DFT results

1. HgSbP (P3m1, trigonal): r2SCAN+D4 atomic volume 29.5 Å3/atom
2. 10H-ZnS (P63mc): DFT-r2SCAN atomic volume 19.6 Å3/atom; vs experimental value: volume 19.76 Å³/atom (10-layer polytype, diffraction)
3. ScCrGe2 (Pbam): r2SCAN+rVV10 atomic volume 16.5 Å3/atom
4. MgZrN2 (P63/mmc): DFT-r2SCAN atomic volume 11.4 Å3/atom